Calculated properties

We ran PBEsol on Sc3GeTe2 [P-3m1] (on the lattice of Y3GeTe2) and found that its density of states N(E) averaged over approximately EF ± 0.2 eV is 0.549 states/eV per atom, its ħω_p (directional average) is 3.054 eV, its Drude ħω_p (ab-plane component) is 3.132 eV, its Drude ħω_p (c-axis component) is 2.891 eV, its ⟨ρλ⟩ (orientational average) is 23.31 10⁻¹⁶ Ω m² and its product of resistivity and electron mean free path in the ab plane is 22.32 10⁻¹⁶ Ω m².

We ran HSE06 on PbSiTeO6 [P312, #149] and found that its calculated E_gap is 3.8 eV.

When caesium zirconium chloride [P-3m1, #164] is calculated with PBEsol, the mean clamped-ion dielectric constant is 3.184, the direction-averaged n(0) is 1.784 and the birefringence n∥ − n⊥ relative to the optic axis is -0.032.

When GaAlBN3 [Imm2, #44] is calculated with PBEsol+D3(BJ)-ATM, the volume per atom is 9 Å3/atom.

We ran HISS on Cd5STe4 [I-4, #82] and found that its calculated E_gap is 1.9 eV.

When Mg2SeTe [I-42d, #122] (-1.2% isotropic strain within the (001) plane) is calculated with r2SCAN, the static dielectric constant is 7.

We ran r2SCAN on TaNb2Sb3 [Imm2, #44] (external pressure of 6 GPa) (remark: without LO-TO splitting) and found that its maximum zone-center phonon frequency (no LO-TO splitting) is 254 1/cm.

When Ti2RhPdGa2 [P-6m2, #187] is calculated with TM, the enthalpy of formation is -0.7 eV atom⁻¹.

We ran r2SCAN+D4 on SrCaNBr [P2/m] (remark: doubtful: it includes the strain energy of another functional's geometry) and found that its enthalpy of formation is -1.7 eV atom⁻¹.

When MoZr2N [Immm] is calculated with optPBE-vdW, the volume per atom is 17 Å3/atom.

When RuIn3 [P42/mnm, #136] (ε_[110] = +0.8%, uniaxial) is calculated with MACE-MPA-0 (machine-learned potential), the minimum optical phonon frequency ω_min at the Γ point (imaginary modes negative) is 46.64 1/cm.

When 4H-germanium [P63/mmc, #194] is calculated with HSE06, the volume per atom is 23 Å3/atom. In the lab, Ge (Fd-3m) shows a volume of 22.64 Å³/atom (298 K, diffraction).